Calculated properties

DFT-LDA gives ZrNbF6 [Fm-3m, cubic] (biaxial ε∥ = +1%, (111) plane) a density of states within about 0.2 eV of the Fermi level of 0.888 states/eV per atom, an energy relative to the unstrained cell of -0.165 meV/atom and a mean in-plane stress, positive in tension of -0.150 GPa.
GFN1-xTB (tight binding) predicts that SnSi11 [Cm, monoclinic] (biaxial ε∥ = -1.5%, (001) plane) has an energy relative to the unstrained cell of 4.290 meV/atom and a mean in-plane stress, positive in tension of -2.043 GPa.
DFT (PBEsol) predicts that Ca2VN3 [C2/c, monoclinic] (biaxial ε∥ = +0.75%, (001) plane) (remark: without LO-TO splitting) has a highest zone-center phonon frequency of 926 cm-1.
BLYP predicts that Fe2Ga [Cmmm, orthorhombic] has a net magnetic moment of 0.00 μB/atom.
DFT (PBEsol) predicts that ordered Al0.8Ga0.2N [R3m, rhombohedral] has a mean electron effective mass of 0.38 m_e.
LAK gives ordered Sn0.1Si0.4Ge0.5 [R3m, rhombohedral] (remark: doubtful: it includes the strain energy of another functional's geometry) a formation energy of 0.09 eV/atom.
PET-OMAD-S (machine-learned potential) predicts that wurtzite MgO [P63mc] (-1% biaxial strain in the (10-10) plane) has a lowest optical phonon at the zone centre (negative if imaginary) of 185.2 cm⁻¹.
PBEsol+D3(BJ) predicts that Cd3Se2Te [P3m1, trigonal] (biaxial ε∥ = +3%, (0001) plane) has an energy relative to the unstrained cell of 12.73 meV/atom and a mean in-plane stress, positive in tension of 2.393 GPa.
DFT (PBE) predicts that W3MoS7Se [P3m1] (-1% uniaxial strain along [1-100]) has a theoretical band gap of 0.70 eV.
DFT (PBEsol) predicts that TiMoN2 [P-3m1, trigonal] (ordered P-3m1 structure with 62% unlike-atom pairs) has a density of 7.426 g/cm³, a mean distance to the nearest neighbour of 2.129 Å, a lattice constant a of 5.660 Å and a lattice constant c of 5.540 Å.
r2SCAN meta-GGA predicts that Bi2O3 [P-3m1] has a hole mass (harmonic mean over directions) of 1.021 m_e.
DFT (PBEsol) gives ordered AlSb0.75P0.25 [Amm2, orthorhombic] (Ima2 ordering) a volume of 26.9 Å³/atom.
DFT (PBEsol) gives GePb3 [P-4m2, tetragonal] (under 3 GPa pressure) a density of states within about 0.2 eV of the Fermi level of 0.213 states/eV per atom.
r2SCAN meta-GGA predicts that La3NbO7 [Cmcm] (-1.2% biaxial strain in the (001) plane) has a lattice constant a of 11.05 Å, a lattice constant b of 7.465 Å, a lattice constant c of 7.843 Å, a density of 6.382 g/cm³, a mean distance to the nearest neighbour of 2.148 Å and a shortest distance from Nb to its first shell of neighbours of 1.983 Å. Measurements on La3NbO7 (Cmcm) find a = 11.167, b = 7.629, c = 7.753 Å (diffraction, on the paper's own axes).
DFT (PBEsol) gives ordered CdSe0.5Te0.5 [R-3m, rhombohedral] a volume of 24.6 Å³/atom.
B3PW91 gives GaP [F-43m, cubic] (using the InP cell parameters) a theoretical smallest direct gap of 0.694 eV. When unstrained GaP (zincblende, F-43m) is measured, the smallest direct gap is 2.78 eV (300 K, at zone centre).
DFT (PBEsol) predicts that SnSiGe8C2 [Cm] has a volume of 19.5 Å³/atom.
MACE-MPA-0 (machine-learned potential) gives Co2NiCu [R3m, rhombohedral] (biaxial ε∥ = +2.4%, (10-10) plane) a volume of 11.5 Å³/atom.
PBE+D3(BJ) predicts that Ba-I has a density of states within about 0.2 eV of the Fermi level of 1.073 states/eV per atom, an elastic constant C11 of 8.12 GPa, an elastic constant C12 of 8.14 GPa and an elastic constant C44 of 10.27 GPa. Experiment gives it a C11 of 12.6 GPa (single crystal), a C12 of 8 GPa (single crystal) and a C44 of 9.5 GPa (300 K, inelastic neutron scattering).
PET-OMat-S (machine-learned potential) predicts that La2Ni5Cu5 [Amm2] (remark: without LO-TO splitting) has a highest zone-center phonon frequency of 291 cm-1.
PW91 gives body-centered cubic Li (input structure in space group I-43d) a volume of 20.5 Å³/atom. In experiments on it, the volume is 21.63 Å³/atom (293 K, diffraction).
PET-OMat-S (machine-learned potential) gives PdCoTe2Se2 [P2/m, monoclinic] a volume of 22.0 Å³/atom.
DFT (PBE) gives a sheet of SnZnSSe (+2% uniaxial strain in its plane, at right angles to a shortest lattice vector) (remark: doubtful: it relaxed to a cell whose proportions differ from the given one's by over 8%) an ionization energy of 5.45 eV.
GW (G0W0 from PBE) predicts that ordered In0.25Ga0.25Al0.5N [P-42m, tetragonal] has a theoretical band gap of 2.66 eV.